DFT results

Formula, Space group, Case, Method, Remark, Result, lab value
vanadium titanium zirconium nitride (VTi2ZrN4), #10, +2% biaxial strain parallel to (010), WC, -, electronic DOS in a window of about ±0.2 eV centered on the Fermi energy 0.439 states/eV per atom; spin polarization around the Fermi energy -2.35 %; highest spin moment of any atom 0.860 Bohr magnetons, -
Si5C3Ge2, Imm2, -, DFT-r2SCAN, -, electronic DOS in a window of about ±0.2 eV centered on the Fermi energy 0.136 states/eV per atom, -
Na3SI, #160, -, PET-OMat-S (machine-learned potential), -, average volume per atom 30.2 Å³/atom, -
gold dioxide, #63, +1.5% biaxial strain parallel to (001), PBE+D3(BJ), -, average volume per atom 13.9 Å³/atom, -
wurtzite magnesium monoxide, #186, -, DFT-PBEsol, -, computed minimum vertical band gap 3.385 eV, "MgO (magnesia, Fm-3m): band gap 7.8 eV"
ordered MgS0.5Se0.5, #156, -, DFT-r2SCAN, -, average volume per atom 24.3 Å³/atom, -
tetragonal perovskite barium titanium oxide, -, -4.5% strain applied along the [001] axis, DFT-PBEsol, doubtful, directionally averaged hole effective mass (harmonic mean) 1.136 m_e, -
cubic vanadium(IV) carbide, -, -2% biaxial strain parallel to (001), SCAN, -, average volume per atom 8.6 Å³/atom, unstrained VC (Fm-3m): volume 9.14 Å³/atom (diffraction)